Simulation summary

[r2SCAN meta-GGA] Te₂SeSO₈ [Cm], under uniaxial strain of -2.4% in the [100] direction: electron band mass = 0.56 mₑ
[r2SCAN meta-GGA] Zr3Co2Cu [P4/mmm]: DOS near E_F (about ±0.2 eV) = 0.937 states/eV per atom
[HSE06 hybrid DFT] Ti₂Rh [I4/mmm], at 10 GPa: computed energy gap = 0.00 eV; vs measured: Ti2Rh (phase not stated) at ambient pressure: band gap = 0 eV (a metal, no gap)
[PET-OMat-S (machine-learned potential)] beta-CuCNS [R3m]: V/N = 17.5 A^3/atom; vs measured: CuCNS (Pbca): volume = 16.53 Å³/atom (diffraction)
[DFT (PBEsol)] Mg₆GeO₈ [Fm3̄m], +1.6% biaxial strain parallel to (001): strain energy per atom = 4.104 meV atom⁻¹, mean in-plane normal stress in the tension-positive convention = 4.222 GPa
[DFT (PBEsol)] CrCo₃ [I4/mmm] (remark: doubtful): lattice parameter a = 3.447 Å, unit cell dimension c = 6.883 Å, density = 9.290 g/cm³, mean NN distance = 2.436 Å, minimum distance from Cr to its nearest neighbors = 2.436 Å, maximum first-shell bond length around chromium = 2.437 Å
[r2SCAN meta-GGA] CrRu₃ [Imm2]: V/N = 13.1 A^3/atom
[PET-MAD-S 1.6+D3(BJ) (machine-learned potential)] C₆H₆O₇ [P2₁2₁2₁], at 0.5 GPa: V/N = 9.0 A^3/atom; vs measured: C6H6O7 (P212121) at ambient pressure: volume = 9.64 Å³/atom (292 K, diffraction)